In experiments on BaSe (Fm-3m), the volume is 35.94 Å³/atom (diffraction). Calculations on NaCl-type barium monoselenide with SevenNet-0 (machine-learned potential) yield a volume of 36.8 Å³ per atom.

With SevenNet-0 (machine-learned potential), we obtain for Ti3Co3GeSi2 (P-62m) a volume of 13.3 Å³ per atom.

Calculations on In2Pd2AuNi (No. 156) with DFT (PBEsol) yield a volume of 16.0 Å³ per atom.

As measured, YTaO4 (P2/c) has a volume of 12.25 Å³/atom (diffraction). With DFT (PBEsol), we obtain for YTaO4 (C2/m) a volume of 15.1 Å³ per atom.

With DFT (PBE), we obtain for Ti2CaBaO6 (No. 123) (at a pressure of 12 GPa) a volume of 11.6 Å³ per atom.

Experiment gives Ga3Sc (Pm-3m) a volume of 17.17 Å³/atom (diffraction). With DFT (PBEsol), we obtain for L12 Ga3Sc (No. 221) a volume of 16.6 Å³ per atom.

With PET-MAD-S 1.6 (machine-learned potential), we obtain for AlInLi2Te4 (No. 82) a volume of 31.6 Å³ per atom.

Calculations on La3ScAl2O9 (P4/mmm) with DFT (PBE) yield a volume of 11.9 Å³ per atom.

Experimentally, unstrained InN (P63mc) has a volume of 15.39 Å³/atom (diffraction). Calculations on wurtzite InN (P63mc) (-2.25% biaxial strain in the (11-20) plane) with GFN1-xTB (tight binding) yield a volume of 17.0 Å³ per atom.

Calculations on AlWZrC (No. 187) with r2SCAN meta-GGA yield a volume of 15.0 Å³ per atom.

When unstrained LiAlO2 (P41212) is measured, the volume is 10.52 Å³/atom (diffraction). Calculations on alpha-lithium aluminium oxide (under biaxial strain of -2.4% in the (0001) plane) with rSCAN yield a volume of 7.6 Å³ per atom.

Calculations on Mo3TiCN3 (No. 156) (under biaxial strain of -0.75% in the (11-20) plane) with DFT (PBE) yield a volume of 10.1 Å³ per atom.